First-principles data

Task: estimate the DFT-PBEsol result for ZrPdSb(001) surface in Pnma (d_slab = 7.9 Å).
Answer: surface energy 1.7 J m-2

Task: estimate the DFT-PBEsol result for a (11-20)-oriented slab of Co2NiSi3 (thickness ≈ 8 Å, indexed as {110} in the underlying cubic cell).
Answer: computed energy gap 0.0 eV

Q: What does optB88-vdW give for TiRh3 in Pm-3m?
A: The density of states N(E) averaged over approximately E_F ± 0.2 eV is 0.919 states/eV per atom and the Fermi-surface average of v_F is 4.086 10⁵ m/s.

Q: What does DFT-HSE06 give for Ta2CoAl3 in P63/mmc (remark: doubtful: it includes the strain energy of another functional's geometry)?
A: The formation energy from the elements is -0.4 eV per atom.

Task: estimate the DFT-r2SCAN result for aluminum incorporated on the zinc sublattice (Al_Zn) in Sr2Zn2Sb2O in P63/mmc (1 of 12 replaced).
Answer: a-axis length 4.479 Å, lattice constant c 19.49 Å, average distance from the impurity site to its closest neighbour 1.756 Å and change in average atomic volume 0.008 %

Q: What does DFT-r2SCAN give for a neutral arsenic monovacancy (V_As) (site 2 of 5) in In2Ga4PAs5 in Cm (supercell of 36 atoms)?
A: The average outward relaxation of the first-neighbor shell around the defect is -0.159 Å and the largest host-atom relaxation distance is 0.725 Å.

Task: estimate the BLYP result for palladium incorporated on the hafnium sublattice (Pd_Hf) in dihafnium silicide (Hf2Si) in I4/mcm (1 of 16 replaced).
Answer: density of states N(E) averaged over approximately E_F ± 0.4 eV 0.586 states/eV per atom

Task: estimate the DFT-r2SCAN result for MgTl2SiTe3Se in Cm.
Answer: formation energy from the elements -0.6 eV per atom

Q: What does DFT (LDA) give for platinum ditelluride (PtTe2) in P63mc (remark: doubtful: it includes the strain energy of another functional's geometry)?
A: The formation energy from the elements is -0.4 eV per atom.
Measurements on PtTe2 (P-3m1) find a formation enthalpy of -81 kJ/mol, or -0.28 eV/atom (powder, 298.15 K, calorimetry).

Task: estimate the DFT-r2SCAN result for LaRhSi in P213.
Answer: density of states N(E) averaged over approximately E_F ± 0.4 eV 0.414 states/eV per atom

Task: estimate the DFT-r2SCAN result for a neutral Sr vacancy in SrMg4Zn in Pmma (48-atom cell).
Answer: density of states N(E) averaged over approximately E_F ± 0.4 eV 0.460 states/eV per atom

Q: What does DFT-r2SCAN give for Tl2Fe3S4 in C2/m?
A: The density of states N(E) averaged over approximately E_F ± 0.4 eV is 0.703 states/eV per atom.

Task: estimate the SOGGA result for HfTaNiSi2(010) surface in C2/m (d_slab = 5.7 Å).
Answer: electron work function 4.4 eV

Task: estimate the DFT (LDA) result for silver incorporated on the nickel sublattice (Ag_Ni) in Ni4CuIn in F-43m (1 of 16 replaced) (remark: not the ground state; doubtful: it includes the strain energy of another functional's geometry).
Answer: ΔE_sub 1.1 eV

Task: estimate the WC result for ordered ScTe0.5Se0.5(11-20) surface in P-6m2 (d_slab = 5.8 Å) (remark: doubtful: it includes the strain energy of another functional's geometry).
Answer: surface energy 1.0 J m-2

Q: What does DFT-r2SCAN give for the (10-10) surface of Ti3Rh4Au in R-3m (6.3 Å film)?
A: The density of states N(E) averaged over approximately E_F ± 0.2 eV is 0.750 states/eV per atom.

Task: estimate the PET-OMat-S (machine-learned potential) result for MgAgInSeS2 in Cm.
Answer: bulk modulus B_0 48 GPa

Task: estimate the DFT-PBEsol result for caesium silver iron chloride double perovskite(110) surface (d_slab = 7.1 Å) (remark: not the ground state).
Answer: maximum local spin moment 3.775 μB

Q: What does DFT-PBEsol give for P substituting for As in Cu2AsO4 in I41/amd (1 in 4)?
A: The ΔE_sub is -3.4 eV.

Task: estimate the TASK result for the (100) surface of CaBiO2I in I4mm (8.0 Å film).
Answer: ionization energy 5.4 eV

Q: What does DFT-r2SCAN give for Co3Cu(110) surface in P4/mmm (d_slab = 5.2 Å)?
A: The electron work function is 4.5 eV.

Task: estimate the DFT-PBEsol result for WInO4 in Pmmm.
Answer: formation energy from the elements -1.8 eV per atom

Task: estimate the PET-OMAD-S (machine-learned potential) result for Ni4Si(110) surface in I4/m (d_slab = 3.8 Å).
Answer: surface energy 2.7 J m-2

Task: estimate the DFT-HSE06 result for a neutral germanium monovacancy (V_Ge) in HgGeTe in P3m1 (27-atom host supercell, chemical potentials taken from the elemental phases) (remark: doubtful: it includes the strain energy of another functional's geometry).
Answer: formation energy 0.4 eV

Task: estimate the DFT-PBEsol result for Cd2Si in Fm-3m (remark: doubtful).
Answer: optical constant n at 589 nm 4.522 and optical constant n at 193 nm 0.436

Task: estimate the HSEsol result for K substituting for Rb in CsRbAuP in P21/m (1 in 8).
Answer: computed widest gap in the density of states around E_F 1.268 eV and computed gap between the highest occupied and lowest unoccupied levels 1.268 eV

Task: estimate the DFT-PBEsol result for MgCdCuZn3O6 in P3.
Answer: net magnetic moment μ 0.1 μB per atom

Q: What does DFT-HSE06 give for strontium tellurate (SrTeO4) in C2/c?
A: The computed energy gap is 3.2 eV.

Q: What does DFT-HSE06 give for CoNi3 in P-6m2 (remark: doubtful: the cells may be in different spin or electronic states, so their differences needn't come from the stated change)?
A: The net magnetic moment μ is 1.1 μB per atom.
In the lab, CoNi3 (Fm-3m) shows a saturation moment per atom of 0.9 μB (extrapolated to 0 K and infinite field, magnetic induction).

Task: estimate the DFT-PBEsol result for RhPtCoAl3 in P4mm.
Answer: density of states N(E) averaged over approximately E_F ± 0.4 eV 0.448 states/eV per atom, electron spin polarization in an energy window around E_F 6.88 % and maximum local spin moment 0.631 μB

Task: estimate the MACE-MPA-0+D3(BJ) (machine-learned potential) result for double perovskite Ca2ScOsO6(010) surface (d_slab = 5.6 Å) (remark: not the ground state).
Answer: surface energy 1.7 J m-2

Q: What does DFT (LDA) give for cadmium incorporated on the copper sublattice (Cd_Cu) in stannite Cu2HgSnSe4 (1 of 8 replaced)?
A: The computed gap between the highest occupied and lowest unoccupied levels is 0.000 eV.